Simulation summary

Within an estimate of Ce³⁺'s light (PBEsol ΔSCF and a learned potential's force constants, scaled to measurement), gamma-C2S [Pnma] is found to have an estimated energy of Ce³⁺'s 5d-4f emission of 2.44 eV.
A H interstitial (H_i) in rocksalt magnesium telluride was studied in a hydrogen-like model (on r2SCAN's band mass) (remark: a hydrogen-like estimate), where its defect's donor level, below the conduction-band bottom equals 0.01 eV and its defect's deepest level, from the nearer band edge equals 0.01 eV.